Simulation summary

Formula & Symmetry & Case & Method & Calculated energy gap [eV] & experiment \\
\hline
AlAsGa2P2 & No. 44 & - & HSE06@PBE & 2.2 & - \\
LaSi2NbO8 & I-4m2 & (100) surface, 10.3 Å film & HSE06@PBE & 4.4 & - \\
tantalum niobium vanadium oxide Ta2NbVO10 & No. 6 & - & HSE06 & 2.0 & - \\
CaI2 & Pnnm & - & PBE & 3.5 & CaI2 (P-3m1): band gap 6.0 eV \\
MgCdZn4O6 & Cm & (010) surface, 10.0 Å film & PBE & 1.4 & - \\
PtS3Se3Sn2 & No. 8 & ultrathin sheet, 2 layers & PBE & 1.0 & - \\
AsCsF6 & No. 148 & - & HSE06@PBE & 8.2 & - \\
ordered Ga0.25Al0.75N & No. 8 & (010) face, 4.7 Å film & HSE06@PBE & 3.1 & Ga0.25Al0.75N (alloy, wurtzite, P63mc): band gap 5.25 eV (film, 300 K, deep-UV photoluminescence) \\